{"compound": "ZnTe", "space_group": "P6422", "system": "under biaxial strain of +2.4% in the (11-20) plane, other dimensions fixed", "method": "DD-r2SCANH", "calculated bandgap energy [eV]": 1.20, "lab value": "unstrained ZnTe (phase not stated): band gap 2.26 eV (300 K, direct; zincblende and wurtzite not distinguished)"}
{"compound": "MoSi", "space_group": "P4/nmm", "method": "r2SCAN-L", "calculated bandgap energy [eV]": 0.00}
{"compound": "RbAu2PSe4", "space_group": "I222", "system": "at 1.5 GPa", "method": "evGW0@r2SCAN", "calculated bandgap energy [eV]": 2.19}
{"compound": "VZn2O4", "space_group": "C2/m", "method": "hybrid DFT (HSE06)", "remark": "doubtful", "calculated bandgap energy [eV]": 2.87}
{"compound": "2H-NbSe2", "space_group": "P63/mmc", "system": "+3% shear strain between [1-100] and [0001]", "method": "DFT (LDA)", "calculated bandgap energy [eV]": 0.00, "lab value": "unstrained NbSe2 (P63/mmc): band gap 0 eV (a metal, no gap)"}
{"compound": "Ga2Se2Te", "space_group": "I41md", "system": "under biaxial strain of +1.5% in the (100) plane", "method": "DFT (LDA)", "calculated bandgap energy [eV]": 1.47}
{"compound": "Ga3InP2Sb2", "space_group": "P3m1", "method": "DFT (PBEsol)", "calculated bandgap energy [eV]": 0.00}
{"compound": "Ta3HfV2C6", "space_group": "P4mm", "method": "WC", "calculated bandgap energy [eV]": 0.00}
{"compound": "Zn6S3Se2Te", "space_group": "P3m1", "method": "r2SCAN+rVV10", "calculated bandgap energy [eV]": 0.78}
{"compound": "VCr3Se3S3", "space_group": "P1", "method": "evGW0@r2SCAN", "remark": "not the ground state", "calculated bandgap energy [eV]": 0.94}
{"compound": "Rh6AlHf2Sc3", "space_group": "Immm", "system": "under biaxial strain of -1.2% in the (010) plane", "method": "v2-sregTM", "calculated bandgap energy [eV]": 0.00}
{"compound": "KAgO2", "space_group": "C2/c", "method": "DD-r2SCANH", "calculated bandgap energy [eV]": 3.98}